When cubic cobalt disulfide (CoS2) (space group Pa-3) is calculated with DFT (PBEsol), the volume is 13.1 Å³ per atom. As measured, it has a volume of 14.16 Å³/atom (295 K, diffraction).

We ran DFT-LDA on cadmium telluride (CdTe) and found that its volume is 32.6 Å³ per atom. In the lab, it shows a volume of 34.01 Å³/atom (diffraction).

When hcp Pb (space group P63/mmc) is calculated with DFT (PBE), the volume is 31.7 Å³ per atom. Measurements on Pb (P63/mmc) find a volume of 29.31 Å³/atom (diffraction).

When W5Si3 (space group I4/mcm) (+1% uniaxial strain along [001]) is calculated with DFT-LDA, the volume is 14.1 Å³ per atom.

We ran CHGNet 0.3.0 (machine-learned potential) on Ni3GeS4O (space group P-6m2) and found that its volume is 15.4 Å³ per atom.

When orthorhombic Al2MoB2 (space group Imm2) is calculated with PET-MAD-S 1.6 (machine-learned potential), the volume is 12.3 Å³ per atom.

We ran DFT (PBEsol) on cubic barium hexaboride (BaB6) (space group Pm-3m) and found that its volume is 11.0 Å³ per atom. Measurements on BaB6 (Pm-3m) find a volume of 11.11 Å³/atom (diffraction).

We ran CHGNet 0.3.0 (machine-learned potential) on maricite sodium manganese(II) phosphate (space group Pnma) (biaxially strained by -1.5% in the (100) plane) (remark: not the ground state) and found that its volume is 12.2 Å³ per atom. Measurements on unstrained NaMnPO4 (Pnma) find a volume of 11.46 Å³/atom (diffraction).

When cubic TiSnBa2O6 (space group Fm-3m) is calculated with DFT (PBEsol), the volume is 13.4 Å³ per atom.

When orthorhombic Ni5PdFeMn (space group Immm) is calculated with MACE-MPA-0 (machine-learned potential), the volume is 12.0 Å³ per atom.

When Ba3Si4 (space group P42/mnm) (+0.75% biaxial strain in the (110) plane) is calculated with DFT (PBEsol), the volume is 30.0 Å³ per atom.

We ran r2SCAN meta-GGA on trigonal mercuric telluride (HgTe) (space group P3221) and found that its volume is 32.8 Å³ per atom. Experiment gives HgTe (F-43m) a volume of 33.85 Å³/atom (diffraction).

When trigonal Pb3S2Se (space group P-3m1) (uniaxial strain ∥ [11-20]: +0.75%) is calculated with DFT (PBEsol), the volume is 26.6 Å³ per atom.

When monoclinic SnCuInAg (space group Pm) (biaxially strained by -2.4% in the (001) plane) is calculated with PET-MAD-S 1.6 (machine-learned potential), the volume is 19.6 Å³ per atom.

We ran MACE-MPA-0 (machine-learned potential) on monoclinic V2FeCuO7 (space group C2) and found that its volume is 12.7 Å³ per atom.

We ran DFT-LDA on orthorhombic SnPbCs2I6 (space group Pmc21) and found that its volume is 40.8 Å³ per atom.

We ran DFT (PBEsol) on cubic Ni2CoMo (space group F-43m) and found that its volume is 11.5 Å³ per atom.

We ran DFT (PBEsol) on ferroelectric lithium tantalate (biaxially strained by +1.2% in the (0001) plane) and found that its volume is 10.7 Å³ per atom. In the lab, unstrained LiTaO3 (R3c) shows a volume of 10.57 Å³/atom (293 K, diffraction).

When cubic RhNb3 (space group Pm-3n) is calculated with DFT (PBE), the volume is 17.2 Å³ per atom. Experimentally, RhNb3 (Pm-3n) has a volume of 16.73 Å³/atom (diffraction).

We ran DFT (PBEsol) on Ta2NS (space group Amm2) and found that its volume is 13.8 Å³ per atom.

We ran DFT (PBEsol) on orthorhombic VTaO5 (space group Cmcm) (at 2 GPa) and found that its volume is 15.4 Å³ per atom. Experiment gives VTaO5 (Pnma) at ambient pressure a volume of 16.19 Å³/atom (diffraction).

We ran DFT (PBE) on BaAl2HfO6 (space group P4/mmm) and found that its volume is 10.7 Å³ per atom.

When monoclinic Pt3TeSSe4 (space group Cm) is calculated with r2SCAN+D3(BJ), the volume is 21.4 Å³ per atom.

We ran SevenNet-0 (machine-learned potential) on cubic MnLiCs2C6N6 (space group Fm-3m) (uniaxial strain ∥ [110]: -1%) and found that its volume is 19.5 Å³ per atom. When unstrained MnLiCs2C6N6 (Fm-3m) is measured, the volume is 18.96 Å³/atom (diffraction).

We ran vdW-DF-C09 on L11 PtCo (space group R-3m) and found that its volume is 13.2 Å³ per atom. In the lab, PtCo (P4/mmm) shows a volume of 13.34 Å³/atom (diffraction).

We ran MACE-MPA-0 (machine-learned potential) on Ca2H3PO6 (space group P-62m) (+2.4% uniaxial strain along [0001]) and found that its volume is 11.4 Å³ per atom.

We ran DFT (PBE) on orthorhombic ordered Ti0.5Hf0.5Si (space group Pmmm) and found that its volume is 16.1 Å³ per atom.

When trigonal beryllium chloride (BeCl2) (space group P3121) is calculated with SevenNet-l3i5 (machine-learned potential), the volume is 21.7 Å³ per atom. In experiments on BeCl2 (Ibam), the volume is 22.58 Å³/atom (diffraction).

When triclinic CaGe2O5 is calculated with rigid-ion Morse (force field) (remark: doubtful), the volume is 11.8 Å³ per atom. Measurements on it find a volume of 11.35 Å³/atom (diffraction).

When monoclinic Ni2PdIrSi2Ge2 (space group Pm) is calculated with r2SCAN meta-GGA, the volume is 14.0 Å³ per atom.

We ran DFT-LDA on alpha-SnCN2H5I3 (space group Amm2) and found that its volume is 19.5 Å³ per atom. Experimentally, it has a volume of 21.13 Å³/atom (340 K, diffraction).

When monoclinic Mo2W2Ta (space group C2/m) is calculated with r2SCAN meta-GGA, the volume is 16.2 Å³ per atom.